First-principles data

Calculations on the (10-10) surface plane of wurtzite InAs in #186 (15.1 Å thick film) with DFT (LDA) yield an electron affinity of 4.8 eV. In the lab, InAs (phase not stated) shows an electron affinity of 4.9 eV (vacuum-cleaved surface).
With DFT (PBEsol), we obtain for the (110) surface plane of NaLaS2 in #141 (8.1 Å thick film) an electron affinity of 2.3 eV.
With r2SCAN+D3(BJ), we obtain for a free-standing 2D crystal of In2Ga4Se3S3 in #8 (1 ML) (remark: doubtful) an electron affinity of 4.0 eV.
With WC, we obtain for the (11-20) surface plane of Al3SbAs2 in #156 (6.3 Å thick film) an electron affinity of 4.9 eV.
Calculations on a free-standing 2D crystal of Janus PtSSe in #156 (2-layer) with optB88-vdW (remark: doubtful) yield an electron affinity of 5.3 eV.
Calculations on a free-standing 2D crystal of Ga3Se2S with HSE06@PBE yield an electron affinity of 3.3 eV.
Calculations on the (11-20) surface plane of In3Ga2P4As in #160 (4.1 Å thick film) with DFT (PBE) yield an electron affinity of 3.6 eV.
With SCAN, we obtain for the (001) surface plane of rock-salt CsCl in #225 (6.9 Å thick film) an electron affinity of 0.7 eV.
Calculations on a sheet of Al8Te2Se3S3 in Cm (1 layer) with rev-vdW-DF2 (remark: doubtful) yield an electron affinity of 4.0 eV.
With DFT (PBEsol), we obtain for the (11-20) surface plane of YAlN2 in #160 (3.4 Å thick film) an electron affinity of 2.0 eV.
Calculations on the (001) surface plane of beta-TaNO in #14 (10.3 Å thick film) with DFT (PBEsol) yield an electron affinity of 5.1 eV.
With HSE06@PBE, we obtain for the (10-10) surface of wurtzite GaSb in P63mc (7.5 Å film) an electron affinity of 3.7 eV. Measurements on GaSb (zincblende, F-43m) find an electron affinity of 4.03 eV (298 K).
With DFT (LDA), we obtain for the (100) surface plane of body-centered tetragonal ZnO (5.6 Å thick film) an electron affinity of 4.2 eV. In experiments on ZnO (P63mc), the electron affinity is 4.35 eV (approximate).
Calculations on the (010) surface of Sc4AlGaN6 in C2/m (13.8 Å film) with r2SCAN+D3(BJ) yield an electron affinity of 2.5 eV.
Calculations on the (11-20) surface of PbSnSeTe in R3m (6.6 Å film) with DFT (r2SCAN) yield an electron affinity of 3.9 eV.
With DFT (PBE), we obtain for the (100) surface plane of HfO2 in #29 (7.8 Å thick film) an electron affinity of 2.9 eV. When HfO2 (phase not stated) is measured, the electron affinity is 2.7 eV.
With DFT (PBE), we obtain for the (010) surface plane of monoclinic Li2ZrO3 (13.6 Å thick film) an electron affinity of 2.5 eV.
With DFT (PBE), we obtain for the (11-20) surface plane of CSi7 in #156 (9.1 Å thick film) an electron affinity of 4.5 eV.
Calculations on the (100) surface plane of Ga5NP3As in #44 (5.6 Å thick film) with r2SCAN+D4 yield an electron affinity of 4.9 eV.
With WC, we obtain for the (110) surface plane of CuTlSe2 in #122 (4.1 Å thick film) an electron affinity of 4.7 eV.
Calculations on the (110) surface plane of HfSnS4 in #74 (10.3 Å thick film) with DFT (PBEsol) yield an electron affinity of 5.1 eV.
Calculations on a free-standing 2D crystal of SnGePI with DFT (PBEsol) yield an electron affinity of 4.1 eV.
Calculations on the (11-20) surface plane of GaAlInP3 in #156 (5.9 Å thick film) with hybrid DFT (HSE06) yield an electron affinity of 4.7 eV.
Calculations on the (010) surface plane of BiSeI in #62 (4.2 Å thick film) with PBE+D3(BJ) yield an electron affinity of 4.0 eV. When BiSeI (Pnma) is measured, the electron affinity is 4.1 eV (film, UPS ionisation energy minus the measured optical gap).
With r2SCAN+D4, we obtain for the (110) surface plane of BeTe in #216 (9.9 Å thick film) an electron affinity of 3.5 eV.
With DFT (PBE), we obtain for Ga substituting for Hg in a sheet of HgSO4 (1 in 4) (remark: doubtful) an electron affinity of 6.2 eV.
With DFT (r2SCAN), we obtain for the (11-20) surface plane of AuAlTe2 in #156 (8.8 Å thick film) an electron affinity of 4.0 eV.
Calculations on a sheet of ScSbTe3 in P2/m (1 layer) with PBE+D3(BJ) yield an electron affinity of 4.8 eV.
With HSE06@PBE, we obtain for the (11-20) surface plane of ordered In0.75Al0.25P in #156 (8.1 Å thick film) an electron affinity of 3.4 eV.
With DFT (PBEsol), we obtain for the (11-20) surface of Si5CGe4 in R3m (3.8 Å film) an electron affinity of 4.5 eV.
Calculations on the (10-10) surface plane of alpha-BeO (7.0 Å thick film) with DFT (LDA) yield an electron affinity of 1.7 eV. When BeO (P63mc) is measured, the electron affinity is 1.5 eV.
Calculations on the (11-20) surface of Zn2PI in P3m1 (8.1 Å film) with PBE0@PBE yield an electron affinity of 2.8 eV.